Calculated properties

hybrid DFT (HSE06) run on TiRhBi (space group F-43m) finished: calculated least direct gap = 2.06 eV
hybrid DFT (HSE06) run on β-NaVO3 (space group Pnma) finished: calculated least direct gap = 4.70 eV; vs expt.: NaVO3 (C2/c): band gap 3.1 eV (powder, 295 K, diffuse reflectance)
hybrid DFT (HSE06) run on TlSe-type KInS2 (space group I4/mcm) finished: calculated least direct gap = 3.29 eV, density = 3.47 g/cm³, energy above competing phases = 38 meV/atom
hybrid DFT (HSE06) run on Sr2Cu2ThSe5 (space group C2/m) finished: calculated least direct gap = 1.47 eV
hybrid DFT (HSE06) run on AgErSe2 (space group P212121) (remark: 4f levels left out) finished: calculated least direct gap = 2.01 eV
DFT (r2SCAN) run on BaMg2In2N4 (space group P-3m1) finished: calculated least direct gap = 0.76 eV
r2SCAN+U run on cubic perovskite CsVF3 finished: calculated least direct gap = 3.73 eV
hybrid DFT (HSE06) run on Sb2(HPO3)3 (space group P-1) finished: calculated least direct gap = 5.22 eV